Compound; Space group; Case; Functional; Remark; Result; expt.
ordered MgSe0.5Te0.5; R-3m; -; PBEsol; without LO-TO splitting; top zone-centre optical mode 302 1/cm; -
ordered Ga0.5Al0.5P; Pmc21; -; PBEsol; -; atomic volume 20.3 A^3/atom; -
In4Ag2Sc; P4/mmm; -; PBEsol; -; formation enthalpy -0.23 eV per atom; -
hexagonal TaB2; -; -; PBEsol; -; atomic volume 9.0 A^3/atom; volume = 8.98 Å³/atom (diffraction)
Ba2CaO3; Immm; -; HSE06; -; calculated electronic band gap 3.49 eV; -
WRe3S6Te2; P3m1; -; PBEsol; -; "density of states within about 0.4 eV of the Fermi energy 0.608 states/eV per atom; spin polarization near the Fermi level 4.74 %; largest local spin magnetic moment μ_spin 0.220 μB"; -
Ag2SiS3; Cc; -; r²SCAN+D3(BJ)-ATM; doubtful; mh* (harmonic average over directions) 1.685 m₀; -
Ti2SiO6; C2; -; mTASK; -; calculated electronic band gap 4.91 eV; -
MnRb2CsO4; I-4; on the lattice of CsRb2ReO4; HSE06; -; magnetic moment 0.25 μB per atom; -
ordered CdS0.25Te0.75; Pmn21; -; HSE06; -; calculated electronic band gap 1.59 eV; -
delafossite CoPdO2; -; +1.5% uniaxial strain along [1-100], other dimensions held; MACE-MPA-0 (machine-learned potential); -; "energy relative to the unstrained structure 1.240 meV atom⁻¹; uniaxial tensile stress (negative in compression) 2.350 GPa"; -
In2Ga2TeS3Se2; P1; -; GW (G0W0@r²SCAN); -; calculated electronic band gap 2.34 eV; -
TiPb2Se2S2; Fmm2; -; HSE06; -; calculated electronic band gap 2.19 eV; -
SrLaCuGa; F-43m; -; rVV10; -; atomic volume 27.1 A^3/atom; -
Ga2Cr; P6/mmm; -; LDA; -; "density of states within about 0.2 eV of the Fermi energy 0.645 states/eV per atom; avg. Fermi velocity vF 3.545 10⁵ m/s; spin polarization near the Fermi level 39.31 %; largest local spin magnetic moment μ_spin 2.551 μB"; -
elpasolite CuKCs2F6; -; -; HSE06; -; lowest zone-centre optic mode frequency (negative when imaginary) 64.35 1/cm; -
PbSi6C; P3m1; -; r2SCAN; -; "crystal density 4.170 g cm⁻³; average nearest-neighbor distance 2.237 Å; cell length a 3.378 Å; unit-cell parameter c 15.62 Å; d_avg (Pb site to first-shell neighbours) 2.481 Å"; -
La3Te2S; P-3m1; at 6 GPa; r2SCAN; -; "density of states within about 0.2 eV of the Fermi energy 0.612 states/eV per atom; in-plane Drude plasma frequency 3.859 eV; directionally averaged resistivity–mean free path product 17.11 10⁻¹⁶ Ω m²; product of resistivity and electron mean free path in the ab plane 18.56 10⁻¹⁶ Ω m²; c-axis resistivity scaling figure of merit (ρ0λ) 14.80 10⁻¹⁶ Ω m²"; -
L11-ordered CuAu; -; -; LDA; -; "density of states within about 0.2 eV of the Fermi energy 0.306 states/eV per atom; avg. Fermi velocity vF 11.00 10⁵ m/s"; -
AlRuMo4N2; P-6m2; -; TM; -; density of states within about 0.2 eV of the Fermi energy 0.687 states/eV per atom; -
D022 TaAl3; I4/mmm; -1% biaxial strain in the (100) plane; rSCAN; -; density of states within about 0.2 eV of the Fermi energy 0.145 states/eV per atom; -
Cu3Au-type Ir3Nb; -; +2% uniaxial strain along [111]; r2SCAN; -; lowest zone-centre optic mode frequency (negative when imaginary) 123.6 1/cm; -
ordered Mg0.25Cd0.75Te; I-42m; -; r2SCAN; without LO-TO splitting; top zone-centre optical mode 246 1/cm; -
CuAgO; Cmcm; -; r²SCAN+D4; doubtful: the cell and its end members may not have kept one structure; mixing energy relative to Cu2O and Ag2O in the Cmcm structure -88.98 meV atom⁻¹; -